When iron tetraphosphide [C2221, No. 20] is calculated with r2SCAN with spin–orbit coupling, the SOC-corrected r2SCAN band gap is 1.08 eV. When FeP4 (monoclinic, P21/c) is measured, the band gap is 0.32 eV (300 K, thermal gap, twice the resistivity activation energy, resistivity vs temperature). We ran r2SCAN with spin–orbit coupling on PbSnAt4 [P2/m, No. 10] and found that its SOC-corrected r2SCAN band gap is 0.66 eV. When Pb2O3 [Pmn21] is calculated with r2SCAN with spin–orbit coupling, the SOC-corrected r2SCAN band gap is 0.42 eV. We ran r2SCAN with spin–orbit coupling on CrW2TeO12 [P1, No. 1] and found that its SOC-corrected r2SCAN band gap is 2.01 eV. We ran r2SCAN with spin–orbit coupling on C2H6CdO6 [P21/c] and found that its SOC-corrected r2SCAN band gap is 5.26 eV. We ran r2SCAN with spin–orbit coupling on BaSbO2F [Cmcm, No. 63] and found that its SOC-corrected r2SCAN band gap is 3.28 eV. When KSr2SbCl8 [P2/m, No. 10] is calculated with r2SCAN with spin–orbit coupling, the SOC-corrected r2SCAN band gap is 3.24 eV. When scandium(III) sulfide [R-3c, No. 167] is calculated with r2SCAN with spin–orbit coupling, the SOC-corrected r2SCAN band gap is 1.88 eV. Measurements on Sc2S3 (Fddd) find an optical gap of 2.53 eV (at an unstated temperature, by diffuse reflectance, on a powder). We ran r2SCAN with spin–orbit coupling on LiBaAuSe2 [Cmme] and found that its SOC-corrected r2SCAN band gap is 1.18 eV. When LiSrSeI [R-3m, No. 166] is calculated with r2SCAN with spin–orbit coupling, the SOC-corrected r2SCAN band gap is 3.34 eV. We ran r2SCAN with spin–orbit coupling on Si2BP [I-42d, No. 122] and found that its SOC-corrected r2SCAN band gap is 0.54 eV. We ran r2SCAN with spin–orbit coupling on NaBaP3O9 [P212121, No. 19] and found that its SOC-corrected r2SCAN band gap is 6.32 eV. When C15H12F3N3 [P-1, No. 2] is calculated with r2SCAN with spin–orbit coupling, the SOC-corrected r2SCAN band gap is 2.50 eV. When AuVO4 [Cc, No. 9] is calculated with r2SCAN with spin–orbit coupling, the SOC-corrected r2SCAN band gap is 1.71 eV. When MgGeWO6 [P-31c, No. 163] is calculated with r2SCAN with spin–orbit coupling, the SOC-corrected r2SCAN band gap is 2.87 eV. We ran r2SCAN with spin–orbit coupling on Cs3Al2F9 [P63/mmc] and found that its SOC-corrected r2SCAN band gap is 8.00 eV. When BaReO4Cl [Pmn21, No. 31] is calculated with r2SCAN with spin–orbit coupling, the SOC-corrected r2SCAN band gap is 3.82 eV. When KThSb2Se6 [P21/c, No. 14] is calculated with r2SCAN with spin–orbit coupling, the SOC-corrected r2SCAN band gap is 0.82 eV. When C13H10Br2N2 [C2/c, No. 15] is calculated with r2SCAN with spin–orbit coupling, the SOC-corrected r2SCAN band gap is 3.47 eV. We ran r2SCAN with spin–orbit coupling on Fr2YInCl6 [Fm-3m, No. 225] and found that its SOC-corrected r2SCAN band gap is 3.40 eV. We ran r2SCAN with spin–orbit coupling on KVOCl4 [C2, No. 5] and found that its SOC-corrected r2SCAN band gap is 1.49 eV. When Li6AtBr5 [C2/m, No. 12] is calculated with r2SCAN with spin–orbit coupling, the SOC-corrected r2SCAN band gap is 4.25 eV. We ran r2SCAN with spin–orbit coupling on Sn2OF2 [P42/nmc, No. 137] and found that its SOC-corrected r2SCAN band gap is 2.59 eV. We ran r2SCAN with spin–orbit coupling on Ag2CdSiO4 [I-4, No. 82] and found that its SOC-corrected r2SCAN band gap is 0.24 eV.